Calculated properties

mTASK run on InMnGaF6 (P312, #149), +1.5% isotropic strain within the (0001) plane finished: net magnetic moment μ = 0.56 μ_B/atom
DFT-HSE06 run on ErAuCu4 (F-43m), +1.2% biaxial strain in the (001) plane finished: net magnetic moment μ = 0.57 μ_B/atom
DFT-HSE06 run on Co2FeSi (Fm-3m), +2.25% biaxial strain in the (001) plane finished: net magnetic moment μ = 1.50 μ_B/atom [experiment: unstrained Co2FeSi (L2_1, Fm-3m): saturation moment per atom = 1.477 μB (10.2 K)]
AM05 run on MnCr2S4 (P-1, #2) finished: net magnetic moment μ = 0.00 μ_B/atom [experiment: MnCr2S4 (Fd-3m): saturation moment per atom = 0.1757 μB (single crystal, 1.8 K, SQUID magnetometry)]